We ran PBE+D3 on the (001) surface of Au3Cd2 (C2/m) (14.2 Å film) and found that its work function φ is 4.3 eV.

When chlorine replacing tellurium in a sheet of HfTeS2 (12.5% Cl) is calculated with GGA-PBEsol (remark: doubtful), the work function φ is 5.0 eV.

When Al6CuNi2Pt(11-20) surface (P3m1) (6.1 Å film) is calculated with r²SCAN, the work function φ is 4.8 eV.

We ran GGA-PBE on a (110) slab of CrB4 (chromium tetraboride) (Immm) (9.6 Å film) (remark: doubtful) and found that its work function φ is 5.2 eV.

We ran GGA-PBEsol on FeB-type NiY(001) surface (Pnma) (10.8 Å film) and found that its work function φ is 3.2 eV.

We ran RPBE on a (0001)-oriented film of NiIr2 (about 13 Å thick ({111} on the underlying cubic axes)) and found that its work function φ is 5.4 eV.

We ran r²SCAN on GaZr2(101) surface (I4/mcm) (4.2 Å film) and found that its work function φ is 3.8 eV.

We ran r²SCAN on a (10-10)-oriented film of VSc2N3 (about 8 Å thick ({211} on the underlying cubic axes), with In for the outermost Sc) and found that its work function φ is 4.8 eV.

We ran GGA-PBEsol on CoVSi(100) surface (Pnma) (11.9 Å film) and found that its work function φ is 4.9 eV.

We ran r2SCAN+D3(BJ) on a sheet of MoTe2 (P21/m) (2 layers) and found that its work function φ is 4.7 eV. Experimentally, MoTe2 (1T' (monoclinic), P21/m) has a work function of 4.5 eV (film, UPS).

When ZnPd2La(10-10) surface (P63/mmc) (7.6 Å film) is calculated with GGA-PBE, the work function φ is 3.1 eV.

We ran optB88-vdW on the (0001) surface of Ni3Sn (P63/mmc) (6.4 Å film) and found that its work function φ is 4.7 eV.

When a (110)-oriented film of CuPtHf2 (about 9 Å thick, with Zn for the outermost Cu) is calculated with GGA-PBE, the work function φ is 4.2 eV.

We ran GGA-PBE on the (11-20) surface of TiNbN2 (P3m1) (8.0 Å film) and found that its work function φ is 3.5 eV.

When EuGe2-type calcium disilicide(11-20) surface (7.8 Å film) is calculated with DFT-LDA, the work function φ is 4.0 eV.

When Pb2SnSi3Ge6(10-10) surface (P31m) (6.2 Å film) is calculated with GGA-PBEsol, the work function φ is 4.1 eV.